formula  space group  case  theory  remark  highest optical phonon frequency at Γ [cm-1]  measured
Hf2ZrC2N  I4mm  -  PET-OMAD-S (machine-learned potential)  without LO-TO splitting  615  -
LiAgSb2  P4/nmm  -  DFT-PBEsol  without LO-TO splitting  226  -
6H-SiC  P63mc  started as P63mc (form 2)  DFT-PBEsol  without LO-TO splitting  936  SiC (3C (zinc blende), F-43m): highest zone-centre phonon = 797.5 cm⁻¹ (292 K, FTIR reflectance)
Sc2InAlN4  R3m  -  DFT-PBEsol  without LO-TO splitting  675  -
CaMo2As2  I4/mmm  -  vdW-DF  without LO-TO splitting  255  -
Rh3Ag  P4/mmm  -  DFT-PBEsol  without LO-TO splitting  252  -
PdAl  P213  -  DFT-PBEsol  without LO-TO splitting  345  -
InAlSb2  P-4m2  biaxially strained by -0.75% in the (001) plane  DFT-PBEsol  without LO-TO splitting  311  -
GaAlN2  P3m1  -  DFT-PBEsol  without LO-TO splitting  700  -
Hf2Pd  I4/mmm  -1% biaxial strain in the (001) plane  DFT-PBEsol  without LO-TO splitting  173  -
RuAl6  R-3  -  PET-MAD-S 1.6 (machine-learned potential)  without LO-TO splitting  392  -
CdTe  -  biaxially strained by -2% in the (001) plane  Stillinger-Weber (force field)  without LO-TO splitting  173  unstrained CdTe (F-43m): highest zone-centre phonon = 141 cm⁻¹ (Raman scattering)